Calculated properties

Compound; Symmetry; System; experimental value; Method; Remark; Result
Si2GeSn; Pmma; -0.8% uniaxial strain along [100]; -; PBE; -; "N(E) within ~0.2 eV of EF 0.121 states/eV per atom; elastic strain energy 0.386 meV per atom; stress along the uniaxial loading direction (positive for tension) -0.545 GPa"
titanium disilicide; Fm-3m; -; -; PBEsol; -; "N(E) within ~0.2 eV of EF 1.080 states/eV per atom; average Fermi velocity 3.392 10⁵ m/s; near-EF spin polarization 9.49 %; maximum spin magnetic moment on a single atom 0.143 μB"
manganese disulphide; Pnnm; -; -; PBEsol; doubtful; N(E) within ~0.2 eV of EF 0.274 states/eV per atom
niobium(IV) sulfide; -; 2D form; -; GFN1-xTB (tight binding); -; "N(E) within ~0.2 eV of EF 1.478 states/eV per atom; average in-plane Young's modulus of the sheet 49.05 N/m"
Nb3V3As2; R32; +1.6% uniaxial strain along [11-20], other dimensions held; -; PBE; doubtful; N(E) within ~0.2 eV of EF 0.577 states/eV per atom
CoPt3GeSi3; Pm; -; -; PBE; -; N(E) within ~0.2 eV of EF 0.305 states/eV per atom
LiTi3S6; P-3m1; -; -; LDA; -; N(E) within ~0.2 eV of EF 0.369 states/eV per atom
TaNbO2S2; Cm; +2.4% equibiaxial strain in (100), other strain components zero; -; rev-vdW-DF2; -; N(E) within ~0.2 eV of EF 0.429 states/eV per atom
Fe6GaBi; P-6m2; magnetic ordering: ferromagnetic; -; PBE; -; "N(E) within ~0.2 eV of EF 0.671 states/eV per atom; near-EF spin polarization -1.84 %; maximum spin magnetic moment on a single atom 2.210 μB"
InMnO3; P6_3/mmc; -2.4% equibiaxial strain in (0001), other strain components zero; unstrained InMnO3 (hexagonal manganite, P63cm): ordered moment = 3.25 μB (for Mn, 1.5 K, neutron powder diffraction); PBE+U; not the ground state; "N(E) within ~0.2 eV of EF 0.073 states/eV per atom; near-EF spin polarization 100 %; maximum spin magnetic moment on a single atom 3.432 μB; elastic strain energy 17.24 meV per atom; average in-plane normal stress (+ tensile, − compressive) -9.978 GPa"
Ti5Se4; I4/m; -0.75% equibiaxial strain in (001); -; PBE; -; "N(E) within ~0.2 eV of EF 0.730 states/eV per atom; elastic strain energy 1.036 meV per atom; average in-plane normal stress (+ tensile, − compressive) -1.333 GPa"
ordered Zr0.5Ti0.5N; P4/mmm; under 6 GPa; -; PBEsol; -; "N(E) within ~0.2 eV of EF 0.400 states/eV per atom; average Fermi velocity 7.487 10⁵ m/s"
SrTiNi2As2; R3m; -; -; vdW-DF-cx; -; N(E) within ~0.2 eV of EF 0.329 states/eV per atom
ordered Sn0.125Ge0.625Si0.25; P3m1; -; -; RPBE; -; N(E) within ~0.2 eV of EF 0.067 states/eV per atom
MgSnO2I2; Pmm2; -; -; PBE+D3(BJ); -; N(E) within ~0.2 eV of EF 0.186 states/eV per atom
Ag; R-3m; -; -; revPBE; -; N(E) within ~0.2 eV of EF 0.271 states/eV per atom
CuIn; Pm-3m; -; -; RPBE; -; "N(E) within ~0.2 eV of EF 0.416 states/eV per atom; average Fermi velocity 11.11 10⁵ m/s"
In3AlNSb3; Pmm2; -0.5% equibiaxial strain in (001); -; PBE+D3(BJ); -; "N(E) within ~0.2 eV of EF 0.219 states/eV per atom; elastic strain energy 0.404 meV per atom; average in-plane normal stress (+ tensile, − compressive) -0.314 GPa"
V4CN3; P3m1; -; -; optB88-vdW; -; N(E) within ~0.2 eV of EF 0.770 states/eV per atom
ordered In0.5Ga0.5N; P4/mmm; -; -; PBEsol; doubtful; N(E) within ~0.2 eV of EF 0.105 states/eV per atom
AgNiAsBr; R3m; under 6 GPa; -; PBEsol; -; "N(E) within ~0.2 eV of EF 0.596 states/eV per atom; average Fermi velocity 3.555 10⁵ m/s"
rock-salt scandium monoselenide; -; [111] axis strained uniaxially by +2.4%; -; PBEsol; -; "N(E) within ~0.2 eV of EF 0.589 states/eV per atom; average Fermi velocity 6.599 10⁵ m/s; elastic strain energy 2.419 meV per atom; stress along the uniaxial loading direction (positive for tension) 1.616 GPa"
ordered Hf0.5Zr0.5; P-6m2; +1% equibiaxial strain in (0001); -; PBEsol; -; "N(E) within ~0.2 eV of EF 0.896 states/eV per atom; average Fermi velocity 3.085 10⁵ m/s; elastic strain energy 2.441 meV per atom; average in-plane normal stress (+ tensile, − compressive) 1.752 GPa"
IrNiSi4; R-3m; under 2 GPa; -; rVV10; -; N(E) within ~0.2 eV of EF 0.223 states/eV per atom
ZrMoN2; P-3m1; -; -; r2SCAN; -; "N(E) within ~0.2 eV of EF 0.308 states/eV per atom; average Fermi velocity 3.641 10⁵ m/s"
TaZrTi2Si4; Pmmm; -; -; r2SCAN; -; N(E) within ~0.2 eV of EF 0.510 states/eV per atom
ordered GaSb0.75As0.25; R3m; -; -; RPBE; doubtful; N(E) within ~0.2 eV of EF 0.026 states/eV per atom
ordered Zr0.2Ti0.8N; I4/mmm; -; -; LDA; -; N(E) within ~0.2 eV of EF 0.400 states/eV per atom
Ta2Te5; I4/mmm; -; -; PBEsol; -; "N(E) within ~0.2 eV of EF 0.640 states/eV per atom; C11 61.76 GPa; C12 63.92 GPa; C13 28.78 GPa; C33 37.05 GPa; C44 6.18 GPa"
PtNi3; C2/m; [010] axis strained uniaxially by -1%; -; PBE; -; "N(E) within ~0.2 eV of EF 1.655 states/eV per atom; near-EF spin polarization -68.28 %; maximum spin magnetic moment on a single atom 0.702 μB; elastic strain energy 0.891 meV per atom; stress along the uniaxial loading direction (positive for tension) -2.295 GPa"
Ag2NiAl; P3m1; at 2.5 GPa; -; PBEsol; -; N(E) within ~0.2 eV of EF 0.491 states/eV per atom
Ba2AgAuSb2; P-6m2; -; -; revPBE; doubtful; N(E) within ~0.2 eV of EF 0.057 states/eV per atom